DFT results

DFT (PBE) gives TiVO4 (C2/c) a ΔH_f of -2.7 eV atom⁻¹.

MACE-MPA-0 (machine-learned potential) gives TiWRu2 (P4/mmm, No. 123) a B_0 of 279 GPa.

DFT-LDA predicts that a sheet of AgInI2 (+1.6% uniaxial strain along a shortest lattice vector) has a valence band maximum below the vacuum level of 5.4 eV.

DFT-LDA gives Sn3Ge5Se7Te (Pm, No. 6) a hole effective mass (harmonic mean over directions) of 0.274 m_e, a Hill-averaged shear modulus G_H of 20.86 GPa, a Hill-averaged Young's modulus of 52.67 GPa and a Poisson's ratio (Voigt–Reuss–Hill average) of 0.263.

HSE06@PBE gives SnGe3Se3Te (Pm, No. 6) (+1.5% strain along the [010] axis, no transverse cell relaxation) a calculated E_g^dir of 1.055 eV.

WC predicts that Cs3Cl2Br (Immm, No. 71) has a lowest zone-center optical phonon frequency (negative if imaginary) of 41.00 1/cm.

DFT (PBEsol) gives BAl2As3 (P3m1) a calculated band gap E_g of 0.4 eV.

PBE+D3(BJ) gives Au5HI4 (I4/mmm) (on the lattice of Au5HBr4) a mean NN distance of 2.258 Å and an average I-site bond length (2 nearest neighbors) of 2.632 Å.

r2SCAN meta-GGA predicts that NiSb (P63/mmc, No. 194) (in the PdSb lattice) has a net magnetic moment μ of 0.0 μB/atom.

MACE-MPA-0+D3(BJ) (machine-learned potential) gives hexagonal HgO (+1.5% (0001) biaxial strain) a strain energy E_s of 1.426 meV per atom and an average in-plane stress (σ_xx + σ_yy)/2 (tensile > 0) of 0.883 GPa.

r2SCAN0 predicts that Ta2VO6 (P42/mnm, No. 136) (ferromagnetically ordered) has a net magnetic moment μ of 0.3 μB/atom.

DFT (PBEsol) predicts that SnS2 (Fd-3m) (-1% uniaxial strain along [110]) has a strain energy E_s of 0.524 meV per atom and a tension-positive uniaxial stress of -0.730 GPa.

PBE+U gives K2Pb2Cr2O7 (P-3, No. 147) a ΔH_f of -1.9 eV atom⁻¹.

In the lab, NaCeO2 (I41/amd) shows an ordered moment of 0.57 μB (for Ce, 1.5 K, neutron powder diffraction). rSCAN gives NaCeO2 (I41/amd, No. 141) a max. atomic spin moment m_s of 0.970 μ_B.

DFT (PBEsol) predicts that ScAlB2N4 (P1, No. 1) (P1-ordered, unlike-pair fraction 67%) (remark: doubtful: the cells may differ in a second way, such as a distortion that only some of them made, so their differences needn't come from the stated change) has an atomic volume of 11 Å³/atom.

DFT (PBE) gives Zn3PbTe4 (P63mc, No. 186) (remark: doubtful: it includes the strain energy of another functional's geometry) a ΔH_f of -0.3 eV atom⁻¹.